Simulation summary

Task: estimate the r²SCAN result for tetragonal manganese tetraphosphide (MnP₄) (#139) (starting from the Immm structure) (remark: not the ground state).
Answer: average DOS within approximately ±0.2 eV of the Fermi level 0.422 states/eV per atom, spin polarization near the Fermi level -5.30 % and largest local spin magnetic moment μ_spin 2.713 μB

Task: estimate the MACE-MPA-0 (machine-learned potential) result for rhombohedral silver(I) nitrate (AgNO₃) (#167).
Answer: V/N 14 Å³/atom
In experiments on AgNO3 (Pbca), the volume is 12.97 Å³/atom (diffraction).

Q: What does PET-OMAD-S (machine-learned potential) give for Mg2AuAg (Fm-3m) (-1.5% biaxial strain in the (111) plane)?
A: The V/N is 17 Å³/atom.

Q: What does PBE give for tetragonal C5 Hf2 Nb2 Ti1 (#107)?
A: The calculated energy gap is 0.0 eV.

Q: What does PBE give for monoclinic Mo1 Si6 W2 (#12)?
A: The distance from molybdenum to the closest atom in its first coordination shell is 2.621 Å and the maximum distance from Mo to its first-shell neighbors is 2.635 Å.

Task: estimate the PBE result for cubic Li1 Ru2 Ta1 (#225) (constrained to the LiWRu₂ lattice).
Answer: bulk modulus K 224 GPa

Q: What does PBEsol give for monoclinic O5 Sn1 W1 (#6) ((001) in-plane biaxial strain of +1%, no out-of-plane cell relaxation)?
A: The calculated lowest direct bandgap is 0.921 eV.

Q: What does r²SCAN give for a two-dimensional crystal of S4 Sn1 V1 (biaxially strained in plane by +1%)?
A: The average DOS within approximately ±0.2 eV of the Fermi level is 0.335 states/eV per atom, the spin polarization near the Fermi level is 81.08 % and the largest local spin magnetic moment μ_spin is 0.995 μB.